| Formula | Space group | System | Theory | Remark | Result | lab value |
|---|---|---|---|---|---|---|
| MgHg5S6 | R32 | - | PBEsol | - | cell volume per atom 24.6 A^3/atom | - |
| Ru3GaGe2 | P6/mmm | P6/mmm configuration, 30% heteroatomic pairs | HSEsol | doubtful: it includes the strain energy of another functional's geometry | energy per atom referenced to the P6/mmm-ordered phase with 60% unlike pairs 103.1 meV per atom | - |
| Ta8Pt | I4/mmm | - | EAM (force field) | without LO-TO splitting | highest Γ-point phonon frequency 152 cm^-1 | - |
| CsSrCaO6Br | R3 | using the CsSrCaO6I cell parameters | DSH | - | calculated energy gap 5.09 eV | - |
| SnGeSe2 | Pmc21 | - | PBEsol | doubtful: it includes the strain energy of another functional's geometry | ΔE relative to the P21/c configuration -0.182 meV per atom | - |
| Sc4Te3Se | Cmmm | +2.4% uniaxial deformation along [100] | r2SCAN | - | maximum first-shell Sc–neighbour separation r_max 3.137 angstrom; average strain perpendicular to the loading direction -0.816 % | - |
| Hf2RuAl3 | P63/mmc | +2.4% uniaxial deformation along [11-20] | HSEsol | - | cell volume per atom 16.6 A^3/atom | - |
| Ac2HfN2Se2 | I4/mmm | using the Ac2HfN2S2 cell parameters | revPBE0 | - | calculated direct band gap 2.694 eV; median energy of optical excitations 7.480 eV | - |
| MgSc2N | P63/mmc | ε_biax = +1.5% in the (0001) plane | r2SCAN | - | lattice parameter along the a axis 3.286 angstrom; c 15.69 angstrom; crystallographic density Dx 2.902 g/cm3; ⟨dNN⟩ 2.506 angstrom; shortest bond length from Mg to its first coordination sphere 3.286 angstrom; maximum first-shell Mg–neighbour separation r_max 3.316 angstrom | - |
| cadmium aluminate | Imma | - | HSE06 | - | bulk elastic modulus 198 GPa | - |
| scandium oxide | R-3c | - | HSEsol | - | calculated direct band gap 6.149 eV | Sc2O3 (Ia-3): band gap 6.3 eV |
| WCo2Zn | P4/mmm | ε_biax = -2.4% in the (001) plane | LDA | doubtful | E_strain 14.66 meV per atom | - |
| Cs2TeCl2Br4 | I4/mmm | - | HSE06 | - | calculated direct band gap 3.183 eV | - |
| Na4AlGa3O8 | P1 | - | HSE06 | - | calculated direct band gap 5.004 eV | - |
| Mn3FePd4 | P2/m | +1% biaxial strain in the (001) plane | vdW-DF2 | - | mean density of states in a window of roughly ±0.2 eV centred on EF 0.664 states/eV per atom; spin polarization P close to the Fermi level -53.89 %; maximum site-projected spin moment 3.750 μB | - |
| InGa6P3As4 | R3m | - | PBEsol | - | heat of formation -0.31 eV/atom | - |